- B3P2Sb (P3m1), biaxially strained by +1% in the (0001) plane: GGA-PBEsol atomic volume 13.8 Å³ per atom
- AlB4N5 (I-4m2), under an applied pressure of 10 GPa: PET-MAD-S 1.6 (machine-learned potential) atomic volume 6.5 Å³ per atom
- Nb2GaB (Cm): PET-OMat-S (machine-learned potential) atomic volume 15.4 Å³ per atom
- SrAuAs (P63/mmc): MS-B86bl atomic volume 25.2 Å³ per atom
- MgAu2SiSe4 (I-42m): PET-OMAD-S (machine-learned potential) atomic volume 24.3 Å³ per atom
- Cd2Zn2S3Se (P3m1): DFT-LDA atomic volume 21.7 Å³ per atom
- Zr3MoRu2Si3 (Amm2): PET-OMat-S (machine-learned potential) atomic volume 16.3 Å³ per atom
- Cu3AsSe4 (I-42m), uniaxial [001] strain of +0.8%: GGA-PBEsol atomic volume 21.0 Å³ per atom
- Hf2SnS2Se4 (P3m1), biaxially strained by +3% in the (0001) plane: rVV10 atomic volume 26.1 Å³ per atom
- KCaI2Br (P1), biaxially strained by +3% in the (001) plane: PET-MAD-S 1.6+D3(BJ) (machine-learned potential) atomic volume 41.9 Å³ per atom
- HfOsCoGa (F-43m): r2SCAN meta-GGA atomic volume 14.5 Å³ per atom
- RbZn2BO3Br2 (R32): DFT-LDA atomic volume 22.2 Å³ per atom
- VCrIr3Mn3 (P-6m2), uniaxial [11-20] strain of -1%: SevenNet-l3i5 (machine-learned potential) atomic volume 12.9 Å³ per atom
- Ga2O3 (R3m), biaxially strained by -0.5% in the (0001) plane: MACE-MPA-0 (machine-learned potential) atomic volume 10.5 Å³ per atom; vs experiment: unstrained Ga2O3 (C2/m): volume 10.44 Å³/atom (273 K, diffraction)
- NbTa5 (Cmmm): SevenNet-l3i5 (machine-learned potential) atomic volume 18.3 Å³ per atom
- Ta2NbWMo2 (Cmmm): MACE-MPA-0 (machine-learned potential) atomic volume 17.0 Å³ per atom
- TaCuGaAl (Pmmm): PET-MAD-S 1.6 (machine-learned potential) atomic volume 14.5 Å³ per atom
- Cu2InAlSe3S (P1): HSE06 hybrid DFT atomic volume 22.5 Å³ per atom
- TaTiMoP3 (R3): r2SCAN meta-GGA atomic volume 15.2 Å³ per atom
- ZrPtZn (P-62m): r2SCAN meta-GGA atomic volume 17.4 Å³ per atom
- RuRh (P-6m2): LAK atomic volume 14.3 Å³ per atom
- In2AlSb3 (Cm): DFT-LDA atomic volume 31.8 Å³ per atom
- TiSiO4 (I-4): MACE-MPA-0 (machine-learned potential) atomic volume 19.3 Å³ per atom
- NaMgAs (P4/nmm): GGA-PBEsol atomic volume 22.7 Å³ per atom; vs experiment: volume 23.26 Å³/atom (diffraction)